Computed values

## anglesite (PbSO4)
DFT (LDA) results
a-axis lattice constant: 8.305 Å
lattice constant b: 5.300 Å
c-axis length: 6.838 Å
experiment: a = 8.48 Å (synchrotron powder XRD, on the paper's own axes)

## B19 TiPd in Pmma
r2SCAN+rVV10 results
a-axis lattice constant: 4.490 Å
lattice constant b: 2.828 Å
c-axis length: 4.838 Å
experiment: a = 4.55 Å (powder, X-ray diffraction, on the paper's own axes)

## cubic Cs2NaFeCl6
MS2 results
a-axis lattice constant: 10.357 Å
experiment: a = 10.34 Å (295 K, powder X-ray diffraction)

## monoclinic Ag2 I4 Mo1 O14 in C2/c
optB86b-vdW results
a-axis lattice constant: 12.378 Å
lattice constant b: 5.673 Å
c-axis length: 17.396 Å
unit-cell angle β: 98.97 °

## LaIr3 in R-3m
PBE+D3 results
a-axis lattice constant: 5.360 Å
c-axis length: 26.460 Å
experiment: a = 5.32, c = 26.34 Å (rhombohedral PuNi3 type, hexagonal setting, diffraction)

## rock-salt EuTe in Fm-3m
PBE+D3 results
a-axis lattice constant: 6.421 Å
experiment: a = 6.6 Å (NaCl type, 298 K)

## orthorhombic Cu1 La3 O2 S3 in Pnma
HSEsol results
a-axis lattice constant: 13.905 Å
lattice constant b: 3.900 Å
c-axis length: 12.408 Å
experiment: a = 14.032, b = 3.934, c = 12.521 Å (diffraction, on the paper's own axes)

## perovskite KCoF3 in Pm-3m
vdW-DF2 results
a-axis lattice constant: 4.155 Å
experiment: a = 4.08 Å (perovskite, cubic perovskite cell)